Computed values

tetragonal Ti2FeGe2 (space group P4/mbm) / DFT (r2SCAN) / volume: 15.0 A^3/atom
cubic Ta3Pt2N (space group P4132) / DFT (r2SCAN) / volume: 14.3 A^3/atom
Y4Ir2Pd (space group R-3m) / DFT (r2SCAN) / volume: 22.8 A^3/atom
tetragonal Ba2Rh3IrSb4 (space group P-4m2) / DFT (r2SCAN) / volume: 23.2 A^3/atom
monoclinic C12H8O2S (space group P21) / r2SCAN+rVV10 / volume: 10.4 A^3/atom; vs measured: volume = 11.09 Å³/atom (123 K, diffraction)
orthorhombic alumina (space group Pnnm) / DFT (r2SCAN) / volume: 13.3 A^3/atom; vs measured: Al2O3 (R-3c): volume = 8.49 Å³/atom (298 K, diffraction)
cubic Ni5AuSe8 (space group F-43m) / DFT (r2SCAN) / volume: 18.7 A^3/atom
K2Sr3I8 (space group C2/m) / r2SCAN+rVV10 / volume: 48.5 A^3/atom
Na3Bi(AsO4)(BO3) (space group P21/m) / DFT (r2SCAN) / volume: 13.9 A^3/atom
tetragonal ZrCo2GaAl4 (space group I4/mmm) / DFT (r2SCAN) / volume: 14.3 A^3/atom
monoclinic CaPtH3 (space group C2/c) / DFT (r2SCAN) / volume: 11.3 A^3/atom
hexagonal ScZnIn (space group P63mc) / DFT (r2SCAN) / volume: 20.1 A^3/atom
orthorhombic Cs4PuBr6 (space group Cmce) / r2SCAN+U / volume: 43.9 A^3/atom
SrNi3In2 (space group P6/mmm) / DFT (r2SCAN) / volume: 18.4 A^3/atom
monoclinic yttrium titanium tantalate (space group P21/c) / DFT (r2SCAN) / volume: 11.7 A^3/atom
β-rubidium oxalate / DFT (r2SCAN) / volume: 16.1 A^3/atom; vs measured: volume = 16.09 Å³/atom (diffraction)
tetragonal IrGaSn (space group I4/mmm) / DFT (r2SCAN) / volume: 19.4 A^3/atom
RbAm2SbS8 (space group Cm) / r2SCAN+rVV10 / volume: 25.5 A^3/atom
monoclinic La3Cu4Zn2 (space group C2/m) / DFT (r2SCAN) / volume: 21.3 A^3/atom
orthorhombic Ba6Si2Sb (space group Immm) / DFT (r2SCAN) / volume: 41.1 A^3/atom
trigonal CaGaTeO6 (space group P-31c) / DFT (r2SCAN) / volume: 12.7 A^3/atom
tetragonal ScZn2Sn (space group P4/mmm) / DFT (r2SCAN) / volume: 18.2 A^3/atom
monoclinic TiTaC (space group C2/m) / DFT (r2SCAN) / volume: 13.4 A^3/atom
cubic NaBa2AgH6 (space group Fm-3m) / DFT (r2SCAN) / volume: 14.7 A^3/atom